[PBE+SOC] Ga₂Li [Fm3̄m, No. 225]: density of states within about 0.2 eV of the Fermi energy = 0.392 states/eV per atom, average Fermi velocity = 11.54 10⁵ m/s
[HSE06@PBE] CaF₂ (calcium fluoride) [Fm3̄m, No. 225], -1.2% biaxial strain in the (001) plane: computed minimum direct energy gap = 9.863 eV; vs experiment: unstrained CaF2 (Fm-3m): smallest direct gap = 12.1 eV (far-UV reflectance)
[GGA-PBE] wurtzite magnesium selenide [P6₃mc, No. 186]: static relative permittivity = 7
[r²SCAN] CdMoTa₂ [Fm3̄m, No. 225]: wavenumber of the lowest-lying optical phonon at the Brillouin zone centre (negative if imaginary) = 116.7 cm⁻¹
[GGA-PBEsol] PtFe₅Mn₂ [Amm2, No. 38], on the lattice of Mn2Fe5Ni: average nearest-neighbor distance = 2.372 Å, average nearest-neighbor distance at the 14-coordinate Pt site = 2.580 Å
[GGA-PBE] Fe₂Cr₂TiZr [Amm2, No. 38], -1% biaxial strain in the (010) plane: cell volume per atom = 14 Å³/atom
[r²SCAN] Cu₅Mo₂Ti₃ [P3m1, No. 156], at 10 GPa: cell volume per atom = 13 Å³/atom
[MACE-MPA-0 (machine-learned potential)] PaSmBa₂O₆ [Fm3̄m, No. 225]: shear modulus (VRH average) = 57.84 GPa, Hill-averaged Young's modulus = 149.0 GPa, C11 = 216.7 GPa, C12 = 67.66 GPa, C44 = 48.79 GPa, Voigt-Reuss-Hill Poisson ratio ν_VRH = 0.288
[PBE+U] FeNiTi2O6 [R3], +2% biaxial strain in the (0001) plane: largest on-site spin moment = 3.439 μB
[GGA-PBE] CuCr₂S₄ (copper thiochromite) [P2/m, No. 10]: density = 4.208 g/cm³, average nearest-neighbor distance = 2.391 Å, cell parameter a = 5.687 Å, unit-cell parameter b = 3.472 Å, lattice constant c = 5.918 Å, ∠(a, c) of the conventional cell = 92.61 °
[GGA-PBEsol] GaAuScY [P4̄3m, No. 215], -0.8% biaxial strain in the (001) plane: energy relative to the unstrained structure = 0.608 meV per atom, half-trace of the in-plane stress tensor (compression negative) = -0.465 GPa
[r²SCAN] Ga₂In₂P₃As [R3m, No. 160], -1.5% uniaxial strain along [0001]: effective mass of electrons = 0.16 m₀
[GFN1-xTB (tight binding)] Chevrel-phase Mo₆NaSe₈, +3% biaxial strain in the (10-10) plane: density of states within about 0.4 eV of the Fermi energy = 0.906 states/eV per atom, energy relative to the unstrained structure = 11.02 meV per atom, half-trace of the in-plane stress tensor (compression negative) = 2.742 GPa
[PET-OMat-S (machine-learned potential)] Sr2SnTiO6 [P4/mmm], at 3 GPa: cell volume per atom = 13 Å³/atom
[SCAN] Ta3Nb2C5 [Cm], on the lattice of Ta3Nb2N5: density of states within about 0.2 eV of the Fermi energy = 0.666 states/eV per atom
[GGA-PBE] GeTiO₄ [P4̄2₁m, No. 113], +1.6% biaxial strain in the (001) plane: lattice strain Δd/d0 of the (001) planes = -1.005 %